DFT results

Ta2MnCo3 (R-3m)
functional: DFT (r2SCAN)
atomic volume: 12.9 Å3/atom

tetragonal Zr₅CaBa₄O₁₅ (I-42m)
functional: DFT (r2SCAN)
atomic volume: 14.5 Å3/atom

orthorhombic Fe₅YP₃ (Pnma)
functional: DFT (r2SCAN)
atomic volume: 13.3 Å3/atom

Bi2CuRhO6 (P21/c)
functional: DFT (r2SCAN)
atomic volume: 12.4 Å3/atom

orthorhombic Zn₈Rh₃Ca₃ (Immm)
functional: DFT (r2SCAN)
atomic volume: 17.9 Å3/atom

tetragonal CaLa₂CBi (P4/mmm)
functional: r²SCAN+rVV10
atomic volume: 27.2 Å3/atom

Pu2Ni17 (P63/mmc)
functional: DFT (r2SCAN)
atomic volume: 12.3 Å3/atom
measured: volume = 12.56 Å³/atom (diffraction)

K2Na4BiSb (P-6m2)
functional: r²SCAN+rVV10
atomic volume: 34.7 Å3/atom

monoclinic Ba₅As₂O₁₂S₂ (Pm)
functional: DFT (r2SCAN)
atomic volume: 17.8 Å3/atom

tetragonal V₂HgCeO₈ (I-4m2)
functional: DFT (r2SCAN)
atomic volume: 13.7 Å3/atom

CsBaPdO3 (C2/m)
functional: DFT (r2SCAN)
atomic volume: 19.5 Å3/atom

Tl2AlCr2S6 (C2/m)
functional: DFT (r2SCAN)
atomic volume: 21.4 Å3/atom

trigonal Zn₃Mg₂Sc (P-3m1)
functional: DFT (r2SCAN)
atomic volume: 17.5 Å3/atom

hexagonal Co₁₂Mg₂As₇ (P-6)
functional: DFT (r2SCAN)
atomic volume: 12.8 Å3/atom
measured: Co12Mg2As7 (Pnma): volume = 13.18 Å³/atom (diffraction)

C2H8Cl2CuN4 (C2/c)
functional: r²SCAN+rVV10
atomic volume: 10.9 Å3/atom
measured: volume = 11.66 Å³/atom (298 K, diffraction)

ZrTi6Pb4 (R-3m)
functional: DFT (r2SCAN)
atomic volume: 20.3 Å3/atom

tetragonal InAu₄La₂Ge₃ (P-4m2)
functional: DFT (r2SCAN)
atomic volume: 21.7 Å3/atom

Ga2ThCl6 (P21/c)
functional: r²SCAN+rVV10
atomic volume: 29.2 Å3/atom

tetragonal In₂Ba₅As (I4/mcm)
functional: DFT (r2SCAN)
atomic volume: 41.3 Å3/atom

triclinic C₁₀H₁₅LiO₂S (P-1)
functional: r²SCAN+rVV10
atomic volume: 9.0 Å3/atom

Rh₂Lu₂O₇ pyrochlore
functional: DFT (r2SCAN)
atomic volume: 11.4 Å3/atom

monoclinic C₃₂H₂₂CuF₂N₆S₄ (C2/m)
functional: r²SCAN+rVV10
atomic volume: 11.8 Å3/atom

Mg2Ni(SeO3)2Cl2 (C2/m)
functional: r²SCAN+U
atomic volume: 14.8 Å3/atom

BaCuGe2 (Cmcm)
functional: DFT (r2SCAN)
atomic volume: 22.7 Å3/atom

monoclinic MgY₄S₇ (Cm)
functional: DFT (r2SCAN)
atomic volume: 22.1 Å3/atom

monoclinic PbKRb₂Br₆ (P2₁/c)
functional: r²SCAN+rVV10
atomic volume: 37.0 Å3/atom

monoclinic Y₆GeSe₂S₃ (C2/m)
functional: DFT (r2SCAN)
atomic volume: 22.8 Å3/atom

rhombohedral NiLiK₂Cl₆ (R-3m)
functional: r²SCAN+U
atomic volume: 23.4 Å3/atom

monoclinic Ti₂HgBr₆ (C2/m)
functional: r²SCAN+U+rVV10
atomic volume: 35.4 Å3/atom

orthorhombic Pt₂YCa (Pmn2₁)
functional: DFT (r2SCAN)
atomic volume: 22.5 Å3/atom

LiAcAgGe2 (I-4m2)
functional: DFT (r2SCAN)
atomic volume: 21.6 Å3/atom

Cs2ZrBr4Cl2 (C2/m)
functional: r²SCAN+rVV10
atomic volume: 33.1 Å3/atom